First-principles data

- GaBe8Zn3Te12 in P1, no. 1: r²SCAN, without spin-orbit coupling, at 300 K electron effective mass for density of states calculations 3.10 m₀, m*_DOS,h 4.27 m₀
- AlLiCs2As2 in Pmmn, no. 59: r²SCAN+rVV10 calculated E_g 0.56 eV
- BiPt4Pd4 in I4/mmm, no. 139, (301) facet: r²SCAN+rVV10 work function φ 5.21 eV
- SnHgCs2S4 in P2/c, no. 13: r²SCAN+rVV10 mass per unit volume 4.47 g/cm³, decomposition energy ΔE_d (compound minus competing phases) 37 meV/atom, energy of cohesion 3.15 eV/atom
- TiAlBi5Si5O21 in P1, no. 1, no spin: B3LYP enthalpy of formation -2.39 eV/atom
- MoVO5 in P4/n, no. 85: r²SCAN+U+rVV10 V/N 12.7 Å^3/atom; vs experiment: volume = 13.30 Å³/atom (diffraction)
- Ga3IrRh3Mn in Fd-3m, no. 227, (311) facet: r2SCAN meta-GGA E_surf 2.12 J/m2
- ThHfO4 in P-4m2: r2SCAN meta-GGA mass per unit volume 10.35 g/cm³, decomposition energy ΔE_d (compound minus competing phases) 164 meV/atom, energy of cohesion 7.78 eV/atom
- Re3VZr2 in R-3m, no. 166, (10-11) facet: r2SCAN meta-GGA work function φ 3.12 eV
- Ca2GeSe4 in Pnma, no. 62: HSE06 hybrid DFT calculated E_g 2.76 eV
- MnTiN2 in I41/amd, (100) surface, slab: large: r2SCAN meta-GGA F adsorption energy (r2SCAN) -1.45 eV
- Pt4Co5Mn in C2/m, no. 12, (100) facet: r2SCAN meta-GGA work function φ 4.31 eV
- HfFe2Si2 in I4/mmm: r2SCAN meta-GGA mass per unit volume 8.21 g/cm³, energy of cohesion 5.50 eV/atom, electronic DOS g(E_F) 0.26 per eV per atom
- Al2GaBeGeN5 in C222_1, no. 20: r2SCAN meta-GGA mass per unit volume 4.51 g/cm³, decomposition energy ΔE_d (compound minus competing phases) 34 meV/atom, energy of cohesion 5.22 eV/atom
- half-Heusler CuMgSb, (110) facet, slab: large: r2SCAN meta-GGA H adsorption energy (r2SCAN) -0.41 eV, DFT-r2SCAN CO adsorption energy -0.99 eV, r²SCAN adsorption energy difference ΔE_H − ΔE_CO 0.58 eV
- Rb4Sr2ZrNbO7N in Pc: r2SCAN meta-GGA ε_elec from r2SCAN 3.61
- Nb2TeBr3 in C2/m, no. 12: r²SCAN+D4 mass per unit volume 5.74 g/cm³
- La2Zr2O7 in Fd-3m: r2SCAN meta-GGA enthalpy of formation -3.80 eV/atom; vs experiment: formation enthalpy = -4102 kJ/mol (powder, 298 K, high-temperature oxide melt drop solution calorimetry)
- Tc2TiN4 in Pnnm, no. 58: r2SCAN meta-GGA mass per unit volume 6.82 g/cm³, decomposition energy ΔE_d (compound minus competing phases) 139 meV/atom, energy of cohesion 5.71 eV/atom, electronic DOS g(E_F) 0.51 per eV per atom
- LiB4 in I-42m, no. 121: r2SCAN meta-GGA mass per unit volume 2.24 g/cm³, energy of cohesion 5.08 eV/atom, electronic DOS g(E_F) 0.173 per eV per atom
- Sm6Ge2RuS14 in P3, interstitial H: the study of a defect in DD-RSH-CAM (with r²SCAN's lattice and size correction) (remark: 4f levels left out) donor level below the CBM (DD-RSH-CAM) 1.30 eV, DD-RSH-CAM acceptor ionisation energy of the defect, measured from the valence band edge 1.33 eV, deepest defect level from the nearest band edge (DD-RSH-CAM) 1.30 eV, H⁺ interstitial formation energy for E_F at the top of the valence band (DD-RSH-CAM, chemical potential set by H2 gas) 0.31 eV
- SnS2 in P-31c, no. 163: r²SCAN+rVV10 interlayer slip barrier per unit area 0.26 meV/Å², interlayer sliding barrier (at the harder gap if there are two) 0.26 meV/Å²
- W2NiRu in I4/mmm, neutral Ni vacancy: r2SCAN meta-GGA M_tot(with vacancy) − M_tot(pristine) 0.00 μ_B
- Cd5HgTe2Se4 in C2, no. 5: r²SCAN+rVV10 shear elastic modulus 14 GPa, E-modulus 38 GPa
- Cs2Sr2HfTi2O8F2 in Fmm2: r²SCAN+rVV10 shear elastic modulus 39 GPa, E-modulus 99 GPa
- m-GaTe: r2SCAN meta-GGA enthalpy of formation -0.44 eV/atom; vs experiment: formation enthalpy = -78 kJ/mol (298 K, calorimetry)
- Ga4Ni24FeSi3 in Pm-3m, no. 221: r2SCAN meta-GGA enthalpy of formation -0.31 eV/atom
- InLiTe2 in I-42d, no. 122, (110) facet, atoms: as cut, against: water: band alignment (HSE06, as a correction to r²SCAN+rVV10) energy difference E_C − E(H⁺/H₂) at pH 7 (HSE06, vacuum scale) 1.08 eV, band-edge overpotential for oxygen evolution χ(O₂) at pH 7 (HSE06) 0.16 eV, lower of the HSE06 driving forces for hydrogen and oxygen evolution at pH 7 0.16 eV
- CoNi2Si in P4/mmm, no. 123: r2SCAN meta-GGA mass per unit volume 8.13 g/cm³, decomposition energy ΔE_d (compound minus competing phases) 69 meV/atom, energy of cohesion 5.00 eV/atom, electronic DOS g(E_F) 0.32 per eV per atom
- ZrMgN2 in R-3m, no. 166: r2SCAN meta-GGA V/N 11.4 Å^3/atom
- Tl3NdSe3 in P21/m: r²SCAN+rVV10 enthalpy of formation -1.07 eV/atom
- Cd5Ga6O14 in Cmc21, (110) surface: r2SCAN meta-GGA Cl adsorption energy with the functional used in this calculation 0.34 eV